Formula	Symmetry	System	Theory	Remark	Result	measured
Cs2PuCl6	P-3m1	-	r²SCAN	doubtful	wavenumber of the lowest-lying optical phonon at the Brillouin zone centre (negative if imaginary) -304.3 cm⁻¹	-
Ta4Re	R-3m	-	r²SCAN	-	volume per atom 17 Å³ per atom	-
NiGeO3	R-3	-	rigid-ion Morse (force field)	without LO-TO splitting	ω_max(Γ) 869 cm⁻¹	-
Rh3PtAl4	Pmmm	at 6 GPa	HSE	-	volume per atom 13 Å³ per atom	-
Ba4Ca4GaSn3	P1	-	PET-OMAD-S (machine-learned potential)	-	transverse acoustic velocity vT in polycrystalline form 1.801 km/s; Debye temperature (elastic) 179.1 K	-
CuAl3	P4/nmm	on the lattice of AgAl3	DFT-LDA	-	electronic density of states near the Fermi level (within about 0.2 eV) 0.366 states/eV per atom	-
C16 Zr2Ni	I4/mcm	-	PBEsol+DMFT	-	largest long-lived d-shell local moment in the paramagnetic state 0.047 Bohr magnetons; max. d-shell μ_inst 1.039 Bohr magnetons; m*/m_band 1.049	-
RbNaZnF6	P312	-	r²SCAN	doubtful: two programs disagree under PBEsol	unit-cell edge length c 5.747 angstrom	-
ordered GaP0.25As0.25Sb0.5	Pmm2	-0.75% uniaxial strain along [010]	GGA-PBEsol	-	strain energy Es 0.304 meV per atom; σ_uniaxial (tensile > 0) -0.581 GPa	-
MnP-type nickel monosilicide	Pnma	-1% biaxial strain in the (100) plane	PET-OMAD-S (machine-learned potential)	-	wavenumber of the lowest-lying optical phonon at the Brillouin zone centre (negative if imaginary) 162.0 cm⁻¹	-
CsRb2At3	P-3m1	+1% biaxial strain in the (0001) plane, other dimensions held	rSCAN	-	theoretical energy gap 3.4 eV	-
Si4C3Ge	P-43m	+0.5% biaxial strain in the (001) plane	PET-OMAD-S (machine-learned potential)	-	strain energy Es 0.541 meV per atom; mean in-plane stress σ∥ (positive = tensile) 1.342 GPa	-
MnGaGe	P4/nmm	-1.6% uniaxial strain along [100]	MACE-MPA-0 (machine-learned potential)	-	strain energy Es 1.482 meV per atom; σ_uniaxial (tensile > 0) -1.976 GPa	-
AuSe2	P63/mmc	-	r2SCAN+SOC	-	electronic density of states near the Fermi level (within about 0.2 eV) 0.559 states/eV per atom	-
chalcopyrite CuGaTe2	I-42d	+3% uniaxial strain along [110], other dimensions held	PBEsol+D3(BJ)	-	strain energy Es 7.253 meV per atom; σ_uniaxial (tensile > 0) 2.975 GPa	-
ordered Mg0.75Hg0.25S	Cmmm	-	optB88-vdW	doubtful: the gap is so narrow that the bands may be inverted	electron effective mass m* 0.23 mₑ	-
Pb5Se4Te	R-3m	-	r2SCAN+rVV10	-	volume per atom 30 Å³ per atom	-
ZrCuAl	P-6m2	-	r²SCAN	-	room-temperature resistivity 45 uOhm cm	-
Sr2NiAl	R3m	-	GGA-PBEsol	-	electronic density of states near the Fermi level (within about 0.2 eV) 0.832 states/eV per atom; Fermi velocity averaged over the Fermi surface 3.821 10⁵ m/s; shear modulus (VRH average) 5.63 GPa; polycrystalline Young's modulus (Hill) 15.65 GPa; C11 41.94 GPa; C12 32.81 GPa	-
ordered Ba0.75Ca0.25S	Cmmm	-	DFT-LDA	doubtful	electron effective mass m* 0.41 mₑ	-
VWB2	Amm2	at 10 GPa	GGA-PBEsol	without LO-TO splitting	ω_max(Γ) 764 cm⁻¹	-
wurtzite LaN	P63mc	-	RPA@r2SCAN	-	ΔEf -1.3 eV atom⁻¹	LaN (Fm-3m): formation enthalpy -72 kcal/mol, or -1.56 eV/atom (298 K)
ZrSeTe	P63mc	-	rVV10	-	wavenumber of the lowest-lying optical phonon at the Brillouin zone centre (negative if imaginary) 15.86 cm⁻¹	-
Co5Pd	P-3m1	at 5 GPa	GGA-PBEsol	-	wavenumber of the lowest-lying optical phonon at the Brillouin zone centre (negative if imaginary) 75.01 cm⁻¹	-
PdSi2	Fm-3m	-	DFT-LDA	-	electronic density of states near the Fermi level (within about 0.2 eV) 0.313 states/eV per atom; Fermi velocity averaged over the Fermi surface 7.659 10⁵ m/s	-
La3RuZn2	P4/mmm	-	HSE	-	wavenumber of the lowest-lying optical phonon at the Brillouin zone centre (negative if imaginary) 48.99 cm⁻¹	-
RuNi3Si2	P4mm	-	DFT-LDA	-	electronic density of states near the Fermi level (within about 0.2 eV) 0.581 states/eV per atom	-
CaCo2GeP	I4mm	-	HSE	-	electronic density of states near the Fermi level (within about 0.2 eV) 0.220 states/eV per atom	-
ordered AlP0.5As0.5	R-3m	+2.4% biaxial strain in the (0001) plane, other dimensions held	GFN1-xTB (tight binding)	-	strain energy Es 11.22 meV per atom; mean in-plane stress σ∥ (positive = tensile) 4.176 GPa	-
Cs4AgI3	Cmmm	at 2 GPa	rSCAN	-	volume per atom 50 Å³ per atom	-
manganese thiochromite	P-1	-	HSE12	-	maximum spin magnetic moment on a single atom 4.356 Bohr magnetons	MnCr2S4 (Fd-3m): ordered moment 4.7 μB (for Mn, at 4.2 K, by neutron diffraction)
ZnTiIrGa	F-43m	-	MACE-MPA-0 (machine-learned potential)	doubtful: the cell is unstable against strain in DFT	C11 172.4 GPa; C12 178.0 GPa; C44 79.77 GPa	-